Co<sub>2</sub>C [Pnnm], -2.25% [100] uniaxial strain / DFT (PBEsol) (remark: doubtful: the average over energy may be far from the value at the Fermi level itself, and can even change the other way) / near-Fermi-level density of states (DOS, window half-width ≈ 0.2 eV): 0.873 states/eV per atom
Mg<sub>2</sub>SiTe<sub>4</sub> [I-42m] / optPBE-vdW / average electron effective mass: 0.70 m₀
NbFe<sub>2</sub>Au<sub>8</sub> [C2/m] / r2SCAN meta-GGA / E<sub>form</sub>: 0.03 eV/atom
K<sub>2</sub>CrCl<sub>2</sub>Br<sub>2</sub> [I4/mmm] / PET-OMat-S (machine-learned potential) / Voigt–Reuss–Hill shear modulus: 9.08 GPa / Hill-averaged Young's modulus: 23.60 GPa / stiffness matrix element C11: 37.64 GPa / stiffness matrix element C12: 12.26 GPa / stiffness matrix element C13: 11.40 GPa / stiffness matrix element C33: 32.08 GPa
Rb2Al2BiAsH2 [Pm], -2.4% uniaxial strain along [010], other dimensions held / N12-SX / theoretical smallest direct gap: 2.139 eV
β-tridymite SiO2 [P63/mmc] / DFT (PBEsol) / volume per atom: 17.4 A^3/atom [measured: volume = 15.23 Å³/atom (diffraction)]
TiMnV<sub>4</sub>Mo<sub>2</sub> [Pmmn], under biaxial strain of -2.4% in the (001) plane, other dimensions fixed / r2SCAN meta-GGA (remark: doubtful) / strain energy: 23.80 meV/atom
Hf<sub>4</sub>GaO<sub>8</sub> [F-43m], biaxially strained by -0.5% in the (001) plane / CHGNet 0.3.0 (machine-learned potential) / strain energy: 0.087 meV/atom / average in-plane stress (tensile positive): -0.217 GPa
C<sub>10</sub>H<sub>4</sub>Br<sub>2</sub>N<sub>4</sub>S<sub>4</sub> [P2<sub>1</sub>/c], P = 1 GPa / rVV10 / volume per atom: 14.1 A^3/atom [measured: C10H4Br2N4S4 (P21/c) at ambient pressure: volume = 15.41 Å³/atom (296 K, diffraction)]
C<sub>28</sub>H<sub>22</sub>O<sub>2</sub>S<sub>4</sub> [P2<sub>1</sub>/c], P = 2 GPa / rVV10 / lowest zone-center optical phonon frequency (negative if imaginary): 15.00 cm-1
SrCa2Te3 [C2/m], C2/m order / B1WC / theoretical E<sub>gap</sub>: 2.43 eV
monoclinic ZrO<sub>2</sub>, -3% [001] uniaxial strain / DFT (PBEsol) / average electron effective mass: 1.53 m₀
Si<sub>3</sub>Se<sub>4</sub> [C2/m], keeping the Ge<sub>3</sub>Se<sub>4</sub> lattice / HSE06 hybrid DFT / theoretical E<sub>gap</sub>: 0.00 eV
C<sub>4</sub>H<sub>5</sub>BrN<sub>2</sub>O [P-1], P = 3 GPa / HSE06+D3(BJ) / theoretical smallest direct gap: 4.711 eV / reciprocal of the direction-averaged inverse hole effective mass: 2.073 m₀
MnPt6Ni5 [Immm] / PBEsol+DMFT / largest screened d-shell local moment in the paramagnetic phase: 3.801 μ_B / largest unscreened (instantaneous) d-shell local moment: 3.934 μ_B
LaPd<sub>3</sub>Ni<sub>2</sub> [P6/mmm] / MACE-MPA-0 (machine-learned potential) / incompressibility: 119 GPa